We ran r2SCAN+D3 on orthorhombic Sb$_4$S$_3$ (Pnma, No. 62) and found that its integrated intensity of the strongest infrared band is 249 km/mol per formula unit, its volume-normalised total infrared band strength is 5.29 km/mol per Å³, its strongest IR peak intensity normalized to the sum of all IR intensities is 22 % and its ω$_{max}$(Γ) without LO-TO splitting is 345 cm^-1. When strontium copper tellurate (I4/m) is calculated with r2SCAN+U, the integrated intensity of the strongest infrared band is 2011 km/mol per formula unit, the volume-normalised total infrared band strength is 53.34 km/mol per Å³, the strongest IR peak intensity normalized to the sum of all IR intensities is 30 % and the ω$_{max}$(Γ) without LO-TO splitting is 730 cm^-1. As measured, it has a highest zone-centre phonon of 750.6 cm⁻¹ (polycrystal, 295 K, Raman).